DFT results

## Zn4CdS5 in I-4m2, #119
PBEsol results
theoretical smallest direct gap: 1.729 eV
observed: Zn4CdS5 (alloy, F-43m): band gap 3.25 eV (film, 190 nm, optical absorption)

## TiC in P3m1
PET-MAD-S 1.6 (machine-learned potential) results
volume: 11.3 Å³/atom
observed: TiC (Fm-3m): volume 10.13 Å³/atom (diffraction)

## W2Mo2SeTe7 in Pm, #6
r2SCAN+SOC results
theoretical band gap: 0.00 eV

## NiCu2Sn in P-6m2, #187
PET-OMat-S (machine-learned potential) results
lowest optical phonon at the zone centre (negative if imaginary): 91.61 cm⁻¹

## Hf3TiO8 in P-4m2, #115
PBE0 results
theoretical smallest direct gap: 4.553 eV

## In3GaO6 in R3, #146, biaxially strained by -2.4% in the (11-20) plane
PBEsol results
mean electron effective mass: 0.17 m_e

## CoNi3B2 in Fmm2, #42, uniaxial [001] strain of -3%
PET-OMat-S (machine-learned potential) results
volume: 8.6 Å³/atom

## Zr2CN in P4/mmm, +3% uniaxial strain along [001]
MACE-MPA-0 (machine-learned potential) results
energy relative to the unstrained cell: 15.26 meV/atom
uniaxial stress, positive in tension: 12.36 GPa

## MgZnW2O8 in P2, #3, biaxially strained by +3% in the (001) plane
PET-OMAD-S (machine-learned potential) results
volume: 11.4 Å³/atom

## Ga5P2As3 in I-4m2, #119
PET-OMAD-S+D3(BJ) (machine-learned potential) results
volume: 21.0 Å³/atom

## C in R-3m, #166, uniaxial [11-20] strain of +0.5%
GFN1-xTB (tight binding) results
remark: without LO-TO splitting
highest zone-center phonon frequency: 1506 cm-1
observed: unstrained C (diamond, Fd-3m): highest zone-centre phonon 1332 cm⁻¹ (single crystal, T2g, Raman)

## W2Mo2S7Se in P3m1, +2% biaxial strain in the (0001) plane
PBEsol results
remark: doubtful: the gap is so narrow that the bands may be inverted
mean electron effective mass: 0.57 m_e

## rh-In2O3
PBE results
volume: 13.2 Å³/atom
observed: volume 12.61 Å³/atom (diffraction)

## CsSnClI2 in P4/mmm, #123
MACE-MPA-0 (machine-learned potential) results
bulk modulus: 18 GPa

## GaAlP2 in Pmn21, #31
r2SCAN+D4 results
formation energy: -0.63 eV/atom

## Nb3VS8 in Pmm2, #25
PBE+D3(BJ) results
formation energy: -1.12 eV/atom